Calculated properties

compound  space group  system  experiment  method  result
monoclinic Ge3SiO8  C2/m  -  -  HSE06@PBE  calculated smallest direct gap 4.288 eV
monoclinic Zn2SnGeN4  Pc  +2% axial strain along [100] at fixed cross-section  -  DFT (LDA)  calculated smallest direct gap 0.881 eV
rutile tin(IV) oxide  P42/mnm  biaxially strained by -1.6% in the (001) plane  unstrained SnO2 (P42/mnm): volume = 11.92 Å³/atom (diffraction)  rigid-ion Morse (force field)  volume 12 Å³ per atom
Pt3SSe5  -  two-dimensional structure, at the lattice parameters of Sn3SSe5  -  DFT-HSE06  calculated smallest direct gap 1.966 eV
monoclinic KBiSn2O6  C2/m  -  -  MACE-MPA-0 (machine-learned potential)  lowest optical phonon at the zone centre (negative if imaginary) -76.04 cm⁻¹
tetragonal SnPbS4  I-4  -  -  PBE0@PBE  calculated band gap 2.4 eV
demicheleite-(Cl) (bismuth thiochloride)  -  +4.5% axial strain along [001] at fixed cross-section  unstrained BiSCl (SbSI type, Pnma): band gap = 1.89 eV  optB88-vdW  calculated band gap 1.8 eV
orthorhombic Au2SnPSb  Amm2  -  -  DFT-PBEsol  density 8.878 g/cm³; mean distance to the nearest neighbour 2.456 Å; lattice constant a 11.83 Å; lattice constant b 3.499 Å; lattice constant c 12.02 Å; mean distance from the Sn site to its first shell of neighbours 2.945 Å
TiV3O8  P2/m  -2.25% biaxial strain in the (001) plane  -  SCAN  magnetic moment 0.2 μB per atom
rhombohedral InBSb2  R3m  -  -  DFT-PBEsol  formation energy 0.4 eV per atom
orthorhombic Zr2CoNiIn  Cmmm  -  -  DFT-PBEsol  lattice constant a 10.07 Å; lattice constant b 10.16 Å; lattice constant c 3.239 Å; density 8.315 g/cm³; mean distance to the nearest neighbour 2.626 Å; shortest distance from Zr to its first shell of neighbours 2.583 Å
layered lithium niobite  -  biaxially strained by +2% in the (0001) plane  -  MACE-MPA-0 (machine-learned potential)  energy relative to the unstrained cell 11.40 meV/atom; mean in-plane stress, positive in tension 8.785 GPa
NiAs-type chromium(II) telluride  P63/mmc  FM  CrTe (NiAs type, P63/mmc): ordered moment = 2.45 μB (for Cr)  DFT-r2SCAN  density of states within about 0.4 eV of the Fermi level 0.405 states/eV per atom; spin polarisation near the Fermi level 97.03 %; largest spin moment on one atom 3.595 μB
V2Te3  R-3  -2% biaxial strain in the (0001) plane  -  DFT-PBE  density of states within about 0.2 eV of the Fermi level 1.043 states/eV per atom; spin polarisation near the Fermi level 82.00 %; largest spin moment on one atom 1.991 μB; energy relative to the unstrained cell 5.402 meV/atom; mean in-plane stress, positive in tension -1.643 GPa
rhombohedral Ga7P2As5  R3m  -  -  DFT (LDA)  formation energy -0.3 eV per atom
tetragonal CuSn2  I4/mmm  -  -  RPBE  volume 23 Å³ per atom
beta-carborundum  -  +1.2% axial strain in the [001] direction  unstrained SiC (zincblende, F-43m): electron mass = 0.31 m_e  DFT (LDA)  electron effective mass 0.29 electron masses
orthorhombic Pb2GeSi5  Cmm2  +0.8% axial strain in the [001] direction  -  DFT-PBE  volume 25 Å³ per atom
rhombohedral GaAlAsSb  R3m  -  -  DFT-PBEsol  lattice constant a 4.172 Å; lattice constant c 20.48 Å; density 4.736 g/cm³; mean distance to the nearest neighbour 2.508 Å; shortest distance from As to its first shell of neighbours 2.459 Å; longest distance from As to its first shell of neighbours 2.518 Å
rhombohedral calcium subnitride  R-3m  P = 1.5 GPa  -  MS2  density of states within about 0.2 eV of the Fermi level 0.307 states/eV per atom; mean Fermi velocity 4.510 10⁵ m/s
trigonal Hf2S3Se  P3m1  -  -  PBE+D3(BJ)  formation energy -1.6 eV per atom
monoclinic InGa3Se4  Cm  +1.5% axial strain in the [100] direction  -  PBE+D3(BJ)  hole mass (harmonic mean over directions) 0.204 m_e; energy relative to the unstrained cell 0.431 meV/atom; uniaxial stress, positive in tension 0.422 GPa
monoclinic W2Mo2S7Se  Pm  -1.5% equibiaxial strain in (001), other strain components zero  -  rev-vdW-DF2  calculated smallest direct gap 1.344 eV
orthorhombic Gd5Al2Sb6  Pbam  -  -  PBE+U  formation energy -0.8 eV per atom
tetragonal MnFeCo  I4mm  +2% axial strain along [100] at fixed cross-section  -  DFT-PBEsol  mean distance to the nearest neighbour 2.430 Å; shortest distance from Co to its first shell of neighbours 2.421 Å; longest distance from Co to its first shell of neighbours 2.449 Å
rock-salt vanadium(IV) carbide  -  -  shear modulus = 157 GPa (298 K), Young's modulus = 430 GPa (cubic), Poisson's ratio = 0.22 (298 K)  PET-MAD-S 1.6 (machine-learned potential)  shear modulus (Hill average) 173.7 GPa; Young's modulus (Hill average) 422.3 GPa; elastic constant C11 576.9 GPa; elastic constant C12 83.02 GPa; elastic constant C44 136.8 GPa; Poisson's ratio (Hill average) 0.216
CuSn3O4  P4mm  +0.5% biaxial strain in the (001) plane  -  rev-vdW-DF2  lattice constant a 3.864 Å; lattice constant c 9.010 Å; density 5.971 g/cm³; mean distance to the nearest neighbour 2.142 Å; shortest distance from Sn to its first shell of neighbours 2.244 Å; longest distance from Sn to its first shell of neighbours 2.264 Å
trigonal elemental sulfur  P3121  -  S (Fddd): volume = 26.15 Å³/atom (293 K, diffraction)  r2SCAN+D3(BJ)  volume 25 Å³ per atom
rhombohedral PtHgIn  R3m  -  -  DFT-r2SCAN  volume 22 Å³ per atom
tetragonal BaCaZr2O6  P4/mmm  -  -  DFT-PBE  lattice constant a 4.176 Å; lattice constant c 8.348 Å; density 5.200 g/cm³; mean distance to the nearest neighbour 2.244 Å; shortest distance from O to its first shell of neighbours 2.038 Å; longest distance from O to its first shell of neighbours 2.135 Å
2H-WSSe  P63mc  biaxially strained by -1% in the (0001) plane  -  PBE+D3(BJ)  electron effective mass 0.44 electron masses
2H beta-gallium monoselenide  -  +2.25% [1-100]/[0001] shear strain  unstrained GaSe (P63/mmc): band gap = 2.01 eV (295 K, photoluminescence peak)  DFT (LDA)  calculated band gap 0.8 eV